{"formula": "a-HfO₂ with an OH site density of 6.7 sites/nm²", "case": "(cyclopentadienyl)tris(dimethylamido)hafnium adsorbed on a full inhibitor layer of hexafluoroacetylacetone (enol) (bound by Hhfac + OH* → C5HO2F6* + H2O; 2.5 per nm²), less one molecule per cell,, 1.19 nm² supercell, gas pressure 10 Pa", "xc": "transition-state theory on HSE06-D3(BJ)//r2SCAN+rVV10", "remark": "not checked against measurements; one patch of a glass that a learned potential made; the reference layer relaxed to a lower form; with estimated vibrations", "base-10 logarithm of the equilibrium fractional coverage of the intact adsorbate at 250 °C, without reactions": -6.5}
{"formula": "Fe + Sn system (two neutral atoms in free space)", "case": "lowest electronic state found, positive when Sn carries the partial positive charge", "xc": "scalar-relativistic r2SCAN", "dipole moment with the atoms 0.7 Å apart [D]": -0.07, "dipole moment with the atoms 0.8 Å apart [D]": 0.96, "dipole moment with the atoms 0.9 Å apart [D]": -1.48, "dipole moment with the atoms 1 Å apart [D]": -0.05, "dipole moment with the atoms 1.1 Å apart [D]": -1.63, "dipole moment with the atoms 1.2 Å apart [D]": -1.29}
{"formula": "initially bare W(110), after adsorbing 3.5 H per nm²", "case": "reaction H(g) → H(surface), 0.85 nm² cell", "xc": "r2SCAN+rVV10", "remark": "this method missed its lab check", "mean ΔE_rxn from zero up to this coverage [eV]": -3.21}
{"formula": "elemental silicon-I", "case": "interstitial C atom (Cᵢ), charge +1, spin 1/2, about C2v symmetry, nucleus: Si with 4 Si at 2.35 to 2.36 Å, 7.02 Å from the atom with the most spin, mean of 4 alike", "xc": "PBEsol on HSE06 geometries", "remark": "another electronic state than HSE06's", "Voronoi atomic spin population ρ [electrons]": 0.008}
{"formula": "gaseous Hf(iPr)(OMe)3", "case": "name: isopropyltrimethoxohafnium", "xc": "ωB97M-V without VV10//ωB97X-D3(BJ)", "permanent electric dipole moment [D]": 1.80}
{"formula": "wurtzite AlN with 8.33% B on the cation sublattice", "case": "(0001) film, 0% biaxial strain, one Al₄₄B₄N₄₈ SQS", "xc": "r2SCAN+rVV10", "remark": "this method missed its lab check", "basal-plane high-frequency permittivity ε_∞,11, 3 ∥ c": 4.27, "ε_∞,∥": 4.45}
{"formula": "polar orthorhombic (Pca21) HfO2 with Ca on 6.25% of the cation sites and compensating vacancies on 3.12% of the O sites", "case": "(001) film at 0% biaxial strain, one quasi-random Hf30Ca2O62 cell, single domain, axis 1 the long one and 3 along the polarization as counted from fluorite", "xc": "r²SCAN", "remark": "not checked against measurements", "elastic stiffness constant C11 [GPa]": 353, "elastic stiffness constant C22 [GPa]": 378, "elastic stiffness constant C33 [GPa]": 384, "elastic stiffness constant C23 [GPa]": 127, "elastic stiffness constant C13 [GPa]": 109, "elastic stiffness constant C12 [GPa]": 138}
{"formula": "methylated amorphous SiO2 (a model of SiOCH), with 2.8 Si-CH3 and 1.4 OH per nm², carrying the product of O-H* + Ru(cymene)(chd) → O-Ru(cymene)(chd·H)*", "case": "reaction Ru(cymene)(chd·H)* + H2 → RuH(cymene)(chd·H)* + H* (with that H on an atom that held the fragment), 1.45 nm² supercell, gas pressure 10 Pa", "xc": "transition-state theory on optB88-vdW//r2SCAN+rVV10", "remark": "not checked against measurements; a by-product's leaving isn't counted; a lower path may exist; a product has no bond to the surface, and might desorb; one patch of a glass that a learned potential made; other bonds change too; the product can fall back, so it assumes a further step that takes 1 s; the slab may have a lower form; with estimated vibrations", "log10 of the net rate per site in s⁻¹ at 150 °C, ignoring competing reactions": -8.7, "log10 of the net rate per site in s⁻¹ at 250 °C, ignoring competing reactions": -6.6, "log10 of the net rate per site in s⁻¹ at 350 °C, ignoring competing reactions": -6.9, "log10 of the net rate per site in s⁻¹ at 450 °C, ignoring competing reactions": -7.4}
{"formula": "cubic diindium trioxide", "case": "interstitial Cl atom (Clᵢ), atoms exchanged with reservoirs of the pure elements", "xc": "r2SCAN with HSE06 band edges", "remark": "a lower state may be missing; not checked against measurements", "formation energy (E_F = E_g/2) [eV]": 3.30, "energetically most favorable charge state, Fermi level halfway between VBM and CBM [e]": 1}
{"formula": "gaseous ZnI2", "case": "name: zinc diiodide", "xc": "ωB97M-V//ωB97X-D3(BJ)", "remark": "not checked against measurements; probably a little low, as the bonds to iodine come out too short", "EA (vertical) [eV]": 0.36, "vertical electron detachment energy of the anion [eV]": 2.34}
{"formula": "bilayer-stepped 4H-SiC(0001̄), otherwise H-saturated", "case": "reaction C2H4(g) → C2H4* (addition to dangling bonds; one C atom bonds to each site) at two neighbouring atoms of a step's edge (bare Si and bare Si), surface cell area 2.62 nm²", "xc": "r2SCAN+rVV10", "remark": "a structure isn't fully relaxed; its electronic state is in doubt", "zero-point correction to ΔE_rxn, from the separated reactants to the product [eV]": 0.13}
{"formula": "low-density a-InGaZnO₄ model with ρ = 5.53 g·cm⁻³", "case": "Zn atom (bonded to 4 O at 1.93 to 2.01 Å), melt-quench model no. 1, without defects", "xc": "r2SCAN with semicore states", "remark": "such values missed their lab check; a learned potential made the glass", "electric quadrupole interaction constant C_Q(⁶⁷Zn) [MHz]": 30.0}
{"formula": "the product complex of the gas-phase abstraction GaF3 + H → GaF2 + HF", "case": "doublet", "xc": "ωB97X-D3(BJ)", "d(Ga–F) for the bond broken by the reaction [Å]": 2.29, "Mayer bond order for the gallium–fluorine bond that undergoes cleavage in the reaction": 0.23, "r(H–F) for the bond made in the reaction [Å]": 0.96, "Mayer bond index of the H-F bond that the reaction creates": 0.86}
{"formula": "NH₂/NH-terminated amorphous Si₃N₄ (4.3 NH₂/nm², 4.3 NH/nm²)", "case": "tricarbonyl(trimethylenemethane)ruthenium adsorbed on a full inhibitor layer of CF3COOH (bound by CF3COOH + NH2* → C2O2F3* + NH3; 3.4 per nm²), 1.16 nm² supercell, gas pressure 10 Pa", "xc": "transition-state theory on optB88-vdW//r2SCAN+rVV10", "remark": "not checked against measurements; one patch of a glass that a learned potential made; the slab has a lower form; with estimated vibrations", "base-10 logarithm of the equilibrium fractional coverage of the intact adsorbate at 250 °C, without reactions": -7.3}
{"formula": "NiAl (nickel monoaluminide)", "sg": "Pm3̄m", "case": "(401)-oriented surface, unreconstructed stepped surface with Al-terminated (100) terraces, edge termination ranked second in stability by PBEsol at midpoint chemical potentials, minimum coordination number 6 (on Al), Al-enriched by 0.5 atoms per period vs. bulk and terraces", "lab value": "NiAl (CsCl structure (B2), Pm-3m): work function 4.81 eV ((110) face, photoemission low-energy cutoff)", "xc": "RPBE on rescaled PBEsol geometries", "remark": "not checked against measurements", "work function φ [eV]": 4.03}
{"formula": "gas-phase dissociative ionization e⁻ + Sn(iPr)(NMe2)3 → Sn(NMe2)3⁺ + iPr + 2 e⁻", "xc": "PBE0-D3(BJ)//ωB97X-D3(BJ)", "remark": "not checked against measurements", "reaction threshold energy from thermochemistry at 0 K [eV]": 8.49}
{"formula": "gas-phase reaction SiCl3(OMe) → SiCl2(OMe) + Cl", "xc": "ωB97M(2)//PBE0-D3(BJ)", "ΔH_diss(298 K) of the bond [kJ/mol]": 472.4}
{"formula": "abstraction reaction SiHCl₃ + H → SiHCl₂ + HCl in the gas phase", "xc": "r2SCAN-D4//ωB97X-D3(BJ)", "remark": "the same calculation in ωB97M-V missed its lab check on activation energies", "enthalpy barrier at 298 K with respect to the free reactants on the doublet potential energy surface [kJ/mol]": 48.7}
{"formula": "gas-phase oxygen transfer Ir(acac)(CO)2 + N2O → IrO(acac)(CO)2 + N2", "case": "acac: acetylacetonate", "xc": "ωB97M-V//ωB97X-D3(BJ)", "remark": "this method missed its lab check on activation energies", "enthalpy of the singlet transition state for step 1 of 2 relative to the separated reactants at 298 K [kJ/mol]": 178.7}
{"formula": "gaseous Mo(SiH3O)2F2", "xc": "PW6B95-D3(BJ)//ωB97X-D3(BJ)", "ΔE_ST (singlet minus triplet) [kJ/mol]": 37.1}
{"formula": "NiSi (nickel monosilicide)", "sg": "Pnma", "case": "random distribution of nickel vacancies, Ni-site fraction 6%, overall site fraction 3.1/100, no phonons, direction-averaged", "xc": "r2SCAN + Kubo-Greenwood on PBEsol geometries", "remark": "not checked against measurements", "residual electrical resistivity [μΩ·cm]": 31.0, "ratio of residual resistivity ρ_0 to defect content [μΩ cm per % of sites]": 9.9}
{"formula": "aqueous-phase [Cu(C₄H₂O₄)(H₂O)₃]", "case": "square pyramidal, doublet, ligand bound by 2 carboxyl O; ligand, in any protonation state: maleate", "xc": "ωB97M-V/SMD//B3LYP-D4 with no outer waters", "WBI of the Cu–O bond to the ligand's carboxyl group": 0.25, "minimum Cu–water Wiberg bond order": 0.07, "maximum Cu–OH₂ Wiberg bond index": 0.15}
{"formula": "bare TiN(100) against amorphous SiO₂ terminated by 4.1 OH per nm²", "case": "initial uptake of (1-ethyl-1,4-cyclohexadiene)(ethylbenzene)ruthenium after the inhibitor trimethoxy(propyl)silane (100 Pa; a layer with a one-molecule gap in each cell wherever it stays), p_precursor = 10 Pa", "xc": "transition-state theory on rev-vdW-DF2//r2SCAN+rVV10 (no better than guessing on published processes)", "remark": "this method missed its lab check on sticking probabilities; first steps on ideal surfaces, not a film's selectivity; one patch of a glass that a learned potential made; the limits are for a further step that takes 1 s or no time; the reference surface relaxed to a lower form; the slab has a lower form; this approach missed its lab check on selectivity; uptake on SiO2 is rough; uptake on TiN(100) may be too low", "lower-bound log₁₀ uptake-rate ratio, TiN(100)/SiO₂, at 150 °C": -10.2, "lower-bound log₁₀ uptake-rate ratio, TiN(100)/SiO₂, at 250 °C": -8.2, "lower-bound log₁₀ uptake-rate ratio, TiN(100)/SiO₂, at 350 °C": -6.7, "upper end of the estimated range of log10 of the TiN(100)-to-SiO₂ uptake rate ratio at 150 °C": -4.1, "upper end of the estimated range of log10 of the TiN(100)-to-SiO₂ uptake rate ratio at 250 °C": -0.4, "upper end of the estimated range of log10 of the TiN(100)-to-SiO₂ uptake rate ratio at 350 °C": 0.4}
{"formula": "O DB (two Al backbonds) + H near the a-Al₂O₃/ML-MoS₂ interface", "case": "in the amorphous Al₂O₃, 2.0 Å away from interface 2", "xc": "HSE06+D3(BJ)", "remark": "one site in one model; a lower structure may be missing; a lower state of another sort isn't counted; not checked against measurements", "H binding energy at fixed charge state q = 0 (free-atom reference, positive = bound) [eV]": 5.21, "binding energy (positive if bound) relative to a free H atom (Fermi level at mid-gap of monolayer MoS2) [eV]": 4.71, "binding energy (positive if bound) relative to a free H atom (Fermi level at the CBM of monolayer MoS2) [eV]": 3.65}
{"formula": "H-covered Si(001)-2×1, strained by +3.0% in its plane", "case": "neutral Al atom on Si's site, surface cell area 2.51 nm²", "xc": "RPBE//r2SCAN+rVV10", "remark": "r2SCAN+rVV10 missed its lab check", "E(top layer) − E(layer 9) [eV]": 0.13, "energy change on moving the atom from the ninth to the second layer [eV]": 0.04, "segregation energy from layer 9 to layer 3 (between dimer rows), negative if favorable [eV]": -0.22, "segregation energy from the ninth to the third atomic layer (under a dimer row), negative if favourable [eV]": 0.23, "segregation energy from the ninth to the fourth atomic layer (between the dimer rows), negative if favourable [eV]": -0.12, "energy of the atom in the fourth layer under a dimer row relative to the ninth layer [eV]": 0.17}
{"formula": "Li", "sg": "Im-3m", "xc": "r²SCAN", "remark": "not checked against measurements", "squared Drude plasma energy [eV²]": 48.4}
{"formula": "Pca2_1 ZrO₂:(La,Ge) with 12.5% La and 6.25% Ge on the cation sublattice and 3.12% charge-compensating V_O on the O sublattice", "case": "zero stress, one Zr₂₆La₄Ge₂O₆₂ special quasirandom structure (SQS)", "xc": "r2SCAN+rVV10", "remark": "the polar phase is strongly distorted; a more distorted form of the stress-free polar phase is lower", "cell volume per cation [Å³]": 35.31, "mean polar off-site displacement of the anion sublattice from fluorite [Å]": 0.204}
{"formula": "the gas-phase reaction Ge(NMe2) → Ge + NMe2", "xc": "a collision-limit estimate on PBE0-D3(BJ)", "remark": "not checked against measurements", "upper bound on log10(k∞/s⁻¹) at 200 °C": -16.5, "upper bound on log10(k∞/s⁻¹) at 300 °C": -10.7, "upper bound on log10(k∞/s⁻¹) at 400 °C": -6.7}
{"formula": "a Si dangling bond (backed by three O) near the interface of SiO2 on Si(001) (model 3)", "case": "3.6 Å into the amorphous SiO2 from interface 2, total charge 0, reaction: Si• + NH3 → Si-NH2 + H", "xc": "r2SCAN+rVV10", "remark": "one path at one site in one model; the bonds that change differ from those named; the products have a lower arrangement; not checked against measurements", "E_FS − E(DB⁰) − E(NH₃, gas) [eV]": -0.43}
{"formula": "a 6-atom Rh cluster on bare α-Al2O3(0001)", "case": "unreacted with the surface", "xc": "HSE06+D3(BJ)//r2SCAN+rVV10", "remark": "the same calculation in r2SCAN+rVV10 missed its lab check; the program warned about an electronic state; the flat form isn't level", "energy of the heaped or upright form less the flat-lying form [eV]": 0.50}
{"formula": "zinc-blende CdS", "sg": "F-43m", "case": "W on Cd's site, with the pure elements as reservoirs", "xc": "rev-vdW-DF2 with HSE06 band edges", "remark": "not checked against measurements", "formation energy (E_F = E_g/2) [eV]": 2.26, "energetically most favorable charge state, Fermi level halfway between VBM and CBM [e]": 2}
{"formula": "InSb", "sg": "F-43m", "case": "antiphase boundary on (110), after sliding sideways from the ideal structure, under 3% tensile strain along the plane's normal, counting the work against that constant stress", "xc": "PBEsol on r2SCAN geometries", "remark": "not checked against measurements", "planar fault energy [mJ/m²]": 181}